We ran GGA-PBEsol on stannite Cu2CdSnS4 (I-42m) (+1% uniaxial strain along [100]) and found that its average volume per atom is 20.8 A^3/atom.
We ran optB88-vdW on Au2AgSb (P4/mmm) and found that its average volume per atom is 22.6 A^3/atom.
When Al3GaGe4Se4 (Pm) is calculated with r²SCAN+D3(BJ), the average volume per atom is 24.1 A^3/atom.
We ran r²SCAN+D3(BJ) on ZrTe5 (Cmcm) (-1% biaxial strain in the (001) plane) and found that its average volume per atom is 33.2 A^3/atom.
When GeSi13 (Cm) (-0.8% uniaxial strain along [010]) is calculated with PET-OMAD-S (machine-learned potential), the average volume per atom is 20.1 A^3/atom.
We ran MACE-MPA-0 (machine-learned potential) on La4Ag2PbGa (R-3m) (+1.2% uniaxial strain along [11-20]) and found that its average volume per atom is 28.9 A^3/atom.
When TiV3C3 (R3m) (-3% biaxial strain in the (0001) plane) is calculated with GGA-PBEsol, the average volume per atom is 9.6 A^3/atom.
We ran GGA-PBEsol on Cu4AlGa3O8 (P1) and found that its average volume per atom is 11.5 A^3/atom.
When BaSrIrO4 (Cmcm) is calculated with GGA-PBEsol, the average volume per atom is 14.4 A^3/atom.
When MnPd7 (I4/mmm) is calculated with MACE-MPA-0 (machine-learned potential), the average volume per atom is 15.5 A^3/atom.
When antimony sesquioxide (P2_1/m) (at 6 GPa) is calculated with PET-OMat-S+D3(BJ) (machine-learned potential), the average volume per atom is 14.8 A^3/atom. In the lab, Sb2O3 (Fd-3m) at ambient pressure shows a volume of 17.17 Å³/atom (diffraction).
When ScV2 (P6/mmm) (+1% biaxial strain in the (0001) plane) is calculated with LDA, the average volume per atom is 15.5 A^3/atom.
When Sr3HfTiO7 (I4mm) is calculated with r²SCAN, the average volume per atom is 13.8 A^3/atom.
When Ta8V3CrIr4 (Pm-3m) is calculated with r²SCAN, the average volume per atom is 15.7 A^3/atom.
When La2OIBr (C2/m) is calculated with r²SCAN+D3(BJ), the average volume per atom is 32.3 A^3/atom.
When ZnSeO4 (I41/a) is calculated with r²SCAN, the average volume per atom is 12.2 A^3/atom.
We ran r²SCAN on La3Fe2O3P2 (I4/mmm) and found that its average volume per atom is 15.1 A^3/atom.
We ran r²SCAN on PbHgSe2 (P4/mmm) and found that its average volume per atom is 26.6 A^3/atom.
We ran r²SCAN on Cs6TaNbSe8 (P-43m) and found that its average volume per atom is 41.5 A^3/atom.
We ran GGA-PBEsol on Y2S2Se (Imm2) and found that its average volume per atom is 26.1 A^3/atom.
We ran MACE-MPA-0 (machine-learned potential) on Mn2Fe3Ni2 (I4mm) and found that its average volume per atom is 11.2 A^3/atom.
We ran PET-MAD-S 1.6 (machine-learned potential) on K2LiGaF6 (Fm-3m) and found that its average volume per atom is 12.5 A^3/atom.
We ran GGA-PBEsol on YbPtAs (P-62m) (at 6 GPa) and found that its average volume per atom is 17.4 A^3/atom.
We ran HSEsol on half-Heusler TiNiGe (F-43m) (+0.8% uniaxial strain along [111]) and found that its average volume per atom is 14.4 A^3/atom.
We ran HSE on NbRu4Al3 (Cmmm) (-0.8% biaxial strain in the (100) plane) and found that its average volume per atom is 13.6 A^3/atom.
We ran AM05 on AgLi2IrH6 (P-3m1) (-0.5% biaxial strain in the (0001) plane) and found that its average volume per atom is 10.4 A^3/atom.
We ran r²SCAN on Mg2CuAu3Zn10 (Cm) and found that its average volume per atom is 15.5 A^3/atom.
We ran GGA-PBEsol on elpasolite Cs2NaYbF6 and found that its average volume per atom is 17.8 A^3/atom.
When PbCu3Te2Se2 (Fmm2) is calculated with r²SCAN, the average volume per atom is 25.7 A^3/atom.
When BaMg6Li2Au2 (Amm2) is calculated with PET-OMAD-S (machine-learned potential), the average volume per atom is 22.8 A^3/atom.
When BaLa5S8 (I-4) is calculated with PET-OMat-S (machine-learned potential), the average volume per atom is 24.8 A^3/atom.
When ZrHfPd2Si4 (Pm) is calculated with PET-OMAD-S (machine-learned potential), the average volume per atom is 15.8 A^3/atom.